Cu2 Ti3 W1 (space group P4/mmm)
functional: WC
theoretical bandgap energy: 0.00 eV

wurtzite InSb
functional: MS-PBEl
mean atomic volume: 35.5 Å^3/atom
expt.: InSb (F-43m): volume = 33.98 Å³/atom (diffraction)

Pb3 S8 Zn5 (space group P3m1), on the lattice of Pb3Cd5S8
functional: DFT-HSE06
theoretical minimum direct band gap: 1.320 eV

Ni2 Rh1 Sn1 (space group P4/mmm)
functional: TASK
mean density of states in a window of roughly ±0.2 eV centred on E_F: 0.675 states/eV per atom
mean magnitude of the group velocity on the Fermi surface: 2.961 10⁵ m/s
spin polarisation in the vicinity of the Fermi level: -44.48 %
maximum spin magnetic moment on a single atom: 0.478 μB

As1 Bi2 Se2 (space group C2/m), at 4 GPa
functional: HSE06+D3(BJ)
theoretical minimum direct band gap: 0.343 eV

HfPt2Se3Te3 (space group P3m1)
functional: rVV10
incompressibility: 44 GPa

Ir3 La4 Zn1 (space group Pmm2)
functional: PET-OMat-S (machine-learned potential)
wavenumber of the lowest-lying optical phonon at the Brillouin zone centre (negative if imaginary): 33.59 1/cm

Sc3PbO (space group Pm-3m)
functional: DFT-PBEsol
wavenumber of the lowest-lying optical phonon at the Brillouin zone centre (negative if imaginary): 133.2 1/cm

Li1 Na2 Sb1 Se4 (space group I-4)
functional: DFT-r2SCAN
theoretical bandgap energy: 1.85 eV

Ag3 Cu4 Sn3 (space group P3m1), -1.5% biaxial strain in the (0001) plane
functional: DFT-PBEsol
mean atomic volume: 18.1 Å^3/atom

MgRh4CoGa2 (space group P4/mmm), +3.6% shear strain between [001] and [110]
functional: DFT-r2SCAN
mean density of states in a window of roughly ±0.2 eV centred on E_F: 0.271 states/eV per atom
spin polarisation in the vicinity of the Fermi level: -21.25 %
maximum spin magnetic moment on a single atom: 2.294 μB
tangential stress: 3.981 GPa

Ag1 Sc1 Te2 (space group P3m1)
functional: MACE-MPA-0 (machine-learned potential)
G_Hill: 12.73 GPa
VRH Young's modulus: 34.73 GPa
elastic constant C11: 60.96 GPa
elastic constant C12: 29.30 GPa
elastic constant C13: 34.52 GPa
elastic constant C33: 64.89 GPa

C5H5NO3S (space group P21/c), at 4 GPa
functional: vdW-DF-C09
remark: doubtful
harmonic mean of the directional hole effective masses: 6.914 mₑ

Mg1 Sb2 Sr1 Zn1 (space group Cmc21)
functional: DFT-r2SCAN
remark: doubtful: the gap is so narrow that the bands may be crossed or inverted
theoretical minimum direct band gap: 0.707 eV

Al1 F8 Nb1 (space group Amm2)
functional: HSE06+D3
remark: doubtful: two programs disagree under rev-vdW-DF2
mean atomic volume: 14.0 Å^3/atom

wurtzite ZnTe, -1.6% biaxial strain in the (10-10) plane
functional: DFT-HSE06
theoretical bandgap energy: 2.25 eV
expt.: ZnTe (P63mc): band gap = 2.3 eV (nanostructure, micro-photoluminescence of single nanowires at room temperature)

Ag1 Pd2 Sn6 (space group C2/m)
functional: SevenNet-l3i5 (machine-learned potential)
mean atomic volume: 23.5 Å^3/atom

Mg2MnCl6 (space group C2/m), spins alternating (010) planes
functional: B3PW91
maximum spin magnetic moment on a single atom: 4.550 μB

Ge6 S1 Se4 Te1 (space group Cm), at 4.5 GPa
functional: DFT-PBEsol
mean atomic volume: 20.6 Å^3/atom

Ge5 Se3 Te2 (space group C2/m), at 1.5 GPa
functional: PET-OMAD-S (machine-learned potential)
mean atomic volume: 22.6 Å^3/atom

As4 Hf1 Pd4 Zr2 (space group Pm), +2.25% uniaxial strain along [001]
functional: mBEEF
theoretical bandgap energy: 0.00 eV

1T-TaTe2 (space group P-3m1)
functional: SCAN+rVV10
theoretical bandgap energy: 0.00 eV
expt.: TaTe2 (C2/m): band gap = 0 eV (metallic, no gap)

Br6 Cd1 Sb1 Tl1 (space group P312)
functional: DD-r²SCANH
theoretical minimum direct band gap: 4.014 eV

Pb1 Y1 Zn1 (space group P63/mmc)
functional: DFT-PBEsol
elastic constant C33: 80.24 GPa
elastic constant C44: 56.01 GPa
VRH Poisson's ratio: 0.233
longitudinal sound velocity v_l (polycrystalline): 3.782 km s⁻¹
transverse acoustic velocity v_T in polycrystalline form: 2.231 km s⁻¹
Θ_D (elastic): 257.7 K

Nb1 Ni1 Pt2 (space group I4/mmm)
functional: GAM
Θ_D (elastic): 369.4 K

α-B2O3, +1.5% uniaxial strain along [0001]
functional: GLLB-SC
remark: doubtful
harmonic mean of the directional hole effective masses: 3.883 mₑ

R-Nb2O5, +1% biaxial strain in the (010) plane
functional: DFT-HSE06
theoretical minimum direct band gap: 4.474 eV
harmonic mean of the directional hole effective masses: 1.916 mₑ
strain energy per atom: 1.987 meV/atom
average in-plane normal stress (+ tensile, − compressive): 2.577 GPa
expt.: unstrained Nb2O5 (orthorhombic, Pbam): band gap = 3.5 eV

Al4B3P3As4 (space group R3m), +1.5% uniaxial strain along [0001]
functional: AK13
electron effective mass m*: 0.23 mₑ

Cu2CrBr6 (space group R3)
functional: rev-vdW-DF2
magnetic moment per atom: 0.23 Bohr magnetons per atom

face-centered cubic W
functional: rSCAN
mean atomic volume: 16.2 Å^3/atom
expt.: W (Im-3m): volume = 15.85 Å³/atom (298 K, diffraction)

Mo1 P2 (space group Cmc21)
functional: BEEF-vdW
theoretical bandgap energy: 0.00 eV
expt.: band gap = 0 eV (orthorhombic Cmc21, metallic, no gap)

Ag2 F8 Mg1 (space group I422)
functional: GW (G₀W₀@PBEsol)
theoretical bandgap energy: 3.92 eV